Simulation summary

Calculations on KP6 [Pm-3m, #221] with DFT (PBEsol) yield a volume of 28.6 Å³/atom.

With r2SCAN meta-GGA, we obtain for Sn7Ge7Si2 [P3m1, #156] (-3% (10-10) biaxial strain) a theoretical band gap of 0.00 eV.

Calculations on TiW2CrN4 [P3m1, #156] with r2SCAN meta-GGA yield a volume of 9.6 Å³/atom.

With DFT (PBEsol), we obtain for Cs2KRbMg2Cd2Sb4 [Fmm2, #42] (+1.2% strain applied along the [100] axis) (remark: doubtful: the gap is so narrow that the bands may be inverted) a hole mass (harmonic mean over directions) of 0.366 m_e.

Calculations on Pb2CdBeSe4 [P3m1] with r2SCAN meta-GGA yield a volume of 29.7 Å³/atom.

Measurements on C6H12CuN2O8 (P-1) find a volume of 9.14 Å³/atom (100 K, diffraction). Calculations on C6H12CuN2O8 [P-1] with r²SCAN+D3(BJ) yield a volume of 8.7 Å³/atom.

With r2SCAN meta-GGA, we obtain for Ge2Sb2Se5 [Cm, #8] (+0.5% strain applied along the [100] axis) (remark: doubtful: the gap is so narrow that the bands may be crossed or inverted) a theoretical smallest direct gap of 0.134 eV.

Calculations on Cr3Zn3O8 [R-3m, #166] (120° magnetically ordered state) with DFT (PBEsol) yield a largest spin moment on one atom of 2.461 μB and an energy relative to the parallel start of 25.05 meV per Cr atom.